First-principles data

Q: What does r2SCAN+U give for CoO6OsSr2 (P-1, no. 2)?
A: The DOS at EF is 0.15 per eV per atom.

Task: estimate the r2SCAN+rVV10 result for (C4H6O2N2)(C2H2O4)·2H2O (P-1, no. 2).
Answer: C 2p electron count per atom (filled states) 2.2, occupied C 2p band center relative to the valence band maximum -5.55 eV, H 1s electron count per atom (filled states) 0.5, occupied H 1s band center relative to the valence band maximum -6.12 eV, O 2p electron count per atom (filled states) 4.8 and occupied O 2p band center relative to the valence band maximum -3.40 eV

Q: What does r2SCAN+rVV10 give for Cl6Cs5Tl (C2/m, no. 12)?
A: The conduction-band density-of-states effective mass is 2.2 mₑ, the effective density of states in the conduction band at 300 K is 8.3e+19 cm^-3, the E_CB2 − E_CB1 is 0.08 eV, the effective hole mass is 7.9 mₑ, the mh* (DOS) is 12 mₑ and the 300 K effective density of valence-band states NV is 1e+21 cm^-3.

Task: estimate the r2SCAN+rVV10 result for At5Tl (Cm, no. 8).
Answer: ⟨V_Bader⟩(Tl) 31.5 Å3 and ⟨V_Bader⟩(At) 50.5 Å3

Task: estimate the r2SCAN result for IrScZn2 (I4/mmm, no. 139).
Answer: R at λ = 450 nm 59 %, R at λ = 550 nm 47 %, R at λ = 633 nm 44 % and R at λ = 650 nm 43 %

Q: What does r2SCAN+U+rVV10 give for CrF5In2 (C2/m, no. 12)?
A: The Vzz at the In nucleus is 3.64 ×10²¹ V/m², the In quadrupolar asymmetry parameter ηQ is 0.98, the magnitude of CQ(In) is 67.9 MHz, the highest In NQR frequency is 10.4 MHz, the Vzz at the Cr nucleus is 3.57 ×10²¹ V/m² and the Cr quadrupolar asymmetry parameter ηQ is 0.29.

Task: estimate the r2SCAN result for InIrSn2 (Cmcm, no. 63).
Answer: bulk modulus B0 105 GPa

Q: What does r2SCAN shifted to the HSE06 gap give for Cu6La4MgS10 (P-1, no. 2)?
A: The real part of the refractive index at 589 nm with the electric field 24° off the a axis is 2.92, the principal refractive index at 589 nm (26° from b) is 2.99 and the refractive index at 40° from [001] at a wavelength of 589 nm is 3.02.

Q: What does r2SCAN give for Al5Co2Ti (I4/mmm, no. 139)?
A: The dNN(Co–Al) is 2.38 Å and the dNN(Ti–Al) is 2.74 Å.

Q: What does r2SCAN shifted to the HSE06 gap give for Cu3PuSe3 (R-3, no. 148)?
A: The theoretical absorption onset relative to the band gap is 0.24 eV, the direct-transition absorption onset at α = 10 × 10⁴ cm⁻¹ is 2.23 eV, the optical absorption coefficient for vertical transitions at a wavelength of 589 nm is 5.2 per μm and the theoretical maximum power conversion efficiency of a 0.5 μm thick solar cell from direct absorption is 24.1 %.

Q: What does r2SCAN give for VFePt (Cmcm)?
A: The DOS at EF is 0.61 per eV per atom.

Q: What does HSE06 give for NiCr2Se4 (C2/m)?
A: The theoretical VBM–CBM gap is 0.99 eV.

Q: What does r2SCAN give for MgRu2W (Fm-3m, no. 225)?
A: The ⟨V_Bader⟩(Mg) is 4.7 Å3, the ⟨V_Bader⟩(W) is 15.4 Å3 and the ⟨V_Bader⟩(Ru) is 18.9 Å3.

Task: estimate the r2SCAN result for BNi4Tb (P6/mmm, no. 191).
Answer: bulk modulus B0 175 GPa

Q: What does r2SCAN give for RuSbU (P-62m, no. 189)?
A: The volume per atom is 21.1 A^3/atom.

Task: estimate the r2SCAN result for TlAc(SeO4)2 (C2/m).
Answer: ⟨V_Bader⟩(Tl) 31.1 Å3, ⟨V_Bader⟩(Ac) 23.0 Å3, ⟨V_Bader⟩(Se) 8.6 Å3 and ⟨V_Bader⟩(O) 17.7 Å3

Q: What does r2SCAN+U+rVV10 give for HMoO2 (P2_1/m, no. 11)?
A: The mh* at 5° from [101] is 1.5 mₑ, the mh* at 3° from [10−1] is 1.6 mₑ and the effective mass of holes in the b direction is 1.8 mₑ.

Q: What does r2SCAN give for Au3Cu7Ga4 (C2/m, no. 12)?
A: The 400–700 nm absorption cross section per volume of a sphere in water in the small-particle limit is 19 μm²/μm³ and the 700–1350 nm absorption cross section per volume of a sphere in water in the small-particle limit is 3.6 μm²/μm³.

Task: estimate the r2SCAN result for Au3Mn2 (C2/m, no. 12).
Answer: average QTAIM charge of Mn 0.93 e and average QTAIM charge of Au -0.62 e

Task: estimate the r2SCAN result for YTa6Sn6 (P6/mmm).
Answer: ⟨V_Bader⟩(Y) 16.4 Å3, ⟨V_Bader⟩(Ta) 18.1 Å3 and ⟨V_Bader⟩(Sn) 24.9 Å3

Task: estimate the r2SCAN result for Cr2PdS6Tl2 (C2/m, no. 12).
Answer: conduction-band density-of-states effective mass 4.3 mₑ, effective density of states in the conduction band at 300 K 2.2e+20 cm^-3, energy difference from the first conduction band to the next with the same spin 0.01 eV, effective hole mass 0.80 mₑ, mh* (DOS) 1.3 mₑ and 300 K effective density of valence-band states NV 3.6e+19 cm^-3

Q: What does r2SCAN+U give for K2NpHfO6 (Fm-3m)?
A: The energy above the ground-state hull is 7 meV/atom and the mass per unit volume is 6.83 g/cm^3.

Task: estimate the r2SCAN result for chromium(III) nitride (P-6m2, no. 187).
Answer: fractional change in magnetic moment per fractional change in volume 2.33 and K 223 GPa
In experiments on CrN (Pnma), the bulk modulus is 243 GPa (zero-pressure modulus from compression).

Q: What does r2SCAN give for FeAuAl2 (P4/mmm)?
A: The hyperbolic window width is 0.00 eV and the avg. Im ε_inter for λ from 800 to 2500 nm is 29.